formula  symmetry  case  functional  remark  result  lab value
aluminium niobate  Pnc2, No. 30  biaxially strained by -0.75% in the (100) plane  HSE03  -  calculated smallest direct gap 4.625 eV  -
calcium titanium tin oxide (CaTi2SnO6)  Fm-3m, No. 225  -  SevenNet-0 (machine-learned potential)  -  bulk modulus 174 GPa  -
tungsten disulphide  -  ultrathin sheet  revPBE  without LO-TO splitting  highest zone-center phonon 423 cm⁻¹  -
iridium platinum silicide (IrPt3Si4)  Pm, No. 6  -  LDA  doubtful: it includes the strain energy of another functional's geometry  formation energy -0.8 eV per atom  -
rhombohedral BiFeO3  R3c  at 5 GPa  r²SCAN  -  largest spin moment on one atom 3.725 μB  BiFeO3 (R3c) at ambient pressure: ordered moment = 3.75 μB (for Fe)
Pd8In3Sn intermetallic  P-6m2, No. 187  -  SCAN  -  calculated band gap 0.0 eV  -
Si4GeSn3  P2, No. 3  biaxially strained by -2% in the (001) plane  revPBE  -  calculated band gap 0.0 eV  -
stishovite (silicon dioxide)  P42/mnm, No. 136  -  revTPSS  -  calculated band gap 5.1 eV  optical gap = 8.75 eV (single crystal, 290 K, optical absorption threshold)
RuCo intermetallic  P2/m, No. 10  -  GGA-PBE  -  density of states within about 0.2 eV of the Fermi level 1.474 states/eV per atom; spin polarisation near the Fermi level -7.45 %; largest spin moment on one atom 1.161 μB  -
Au2In intermetallic  P63/mmc, No. 194  -  GGA-PBE  -  density 14.35 g/cm³; mean distance to the nearest neighbour 2.830 Å; lattice constant a 4.843 Å; lattice constant c 5.798 Å; mean distance from the Au site to its first shell of neighbours 3.067 Å  -
lithium palladium hydride (Li2PdH4)  I4/mmm, No. 139  -  GGA-PBE  -  bulk modulus 27 GPa  -
lutetium germanide (LuGe2)  Cmmm, No. 65  biaxially strained by -2% in the (100) plane  SevenNet-l3i5 (machine-learned potential)  doubtful: it relaxed to a cell whose proportions differ from the given one's by over 8%  volume 20 Å³ per atom  -
Pt3Pd3GeSi2  P-62m, No. 189  biaxially strained by +1.2% in the (0001) plane  r²SCAN  -  volume 15 Å³ per atom  -
orthorhombic lanthanum chromium oxide  -  alternating spin-up and spin-down (001) planes  r2SCAN+rVV10  doubtful: it includes the strain energy of another functional's geometry  energy relative to the ferromagnetic start -69.31 meV per Cr atom  -
SiGe  Cm, No. 8  -  GGA-PBE  -  volume 22 Å³ per atom  -
hafnium tungsten oxide (HfWO5)  Pmma, No. 51  at 5 GPa  GGA-PBEsol  -  lattice constant a 7.304 Å; lattice constant b 3.798 Å; lattice constant c 6.159 Å; density 8.598 g/cm³; mean distance to the nearest neighbour 1.906 Å; shortest distance from Hf to its first shell of neighbours 1.941 Å  -
cadmium zinc selenide (CdZn4Se5)  I-4m2, No. 119  shear strain of +0.75% between the [110] and [001] directions  GGA-PBE  -  calculated band gap 0.9 eV  Cd0.2Zn0.8Se (alloy, zincblende, F-43m): band gap = 2.37 eV (film, 300 K, spectroscopic ellipsometry)
tantalum niobium nitride (Ta2Nb3N5)  P-6m2, No. 187  (0001) in-plane biaxial strain of +1.6%, no out-of-plane cell relaxation  GGA-PBEsol  -  mean distance to the nearest neighbour 2.234 Å; shortest distance from Nb to its first shell of neighbours 2.235 Å; longest distance from Nb to its first shell of neighbours 2.244 Å  -
indium gallium aluminum antimonide (InGaAl4Sb6)  P3m1, No. 156  -  GGA-PBE  -  elastic constant C33 92.60 GPa; elastic constant C44 23.71 GPa  -
indium(III) arsenide  -  shear strain of +5.4% between the [001] and [110] directions  GFN1-xTB (tight binding)  -  energy relative to the unstrained cell 4.794 meV/atom; shear stress 1.026 GPa  -
tin cadmium mercury telluride (Sn2CdHgTe4)  Cm, No. 8  -  r²SCAN  doubtful: it includes the strain energy of another functional's geometry  formation energy -0.2 eV per atom  -
VW  I41/amd  -  GGA-PBEsol  -  formation energy -0.1 eV per atom  -
Nb2SSe2Te  P3m1  P3m1 order with 31% unlike pairs  rev-vdW-DF2  -  volume 22 Å³ per atom  -
scandium aluminum germanide (Sc3AlGe)  Pm-3m, No. 221  -  LDA  -  volume 24 Å³ per atom  -
rhombohedral sodium niobium oxide  R3c, No. 161  -  SevenNet-0+D3(BJ) (machine-learned potential)  -  bulk modulus 111 GPa  NaNbO3 (Pbcm): bulk modulus = 157.5 GPa (298 K)
CaCu5-type LaCo5  P6/mmm  -  SevenNet-l3i5 (machine-learned potential)  -  formation energy -0.1 eV per atom  -
GeSi5C5Sn  Pm, No. 6  -  GGA-PBEsol  -  lattice constant a 5.747 Å; lattice constant b 3.141 Å; lattice constant c 8.252 Å; density 4.368 g/cm³; mean distance to the nearest neighbour 1.956 Å; β of the conventional cell 91.22 °  -
cubic cadmium sulphide  F-43m, No. 216  uniaxially strained by +0.75% along [111]  PET-OMat-S (machine-learned potential)  -  lowest optical phonon at the zone centre (negative if imaginary) 214.8 cm⁻¹  -
Sc2AlGaO6  R3  -1.2% biaxial strain in the (0001) plane  HSE  -  calculated smallest direct gap 6.827 eV  -
LaVZn2 intermetallic  P4/mmm, No. 123  -  GGA-PBE  not the ground state  mean Fermi velocity 2.419 10⁵ m/s; spin polarisation near the Fermi level -0.31 %; largest spin moment on one atom 1.917 μB  -
AlCu intermetallic  P4/mmm, No. 123  -  PET-OMat-S (machine-learned potential)  without LO-TO splitting  highest zone-center phonon 256 cm⁻¹  -
TaWCo6 intermetallic  P4/mmm, No. 123  -  PET-OMat-S (machine-learned potential)  -  lowest optical phonon at the zone centre (negative if imaginary) 121.1 cm⁻¹  -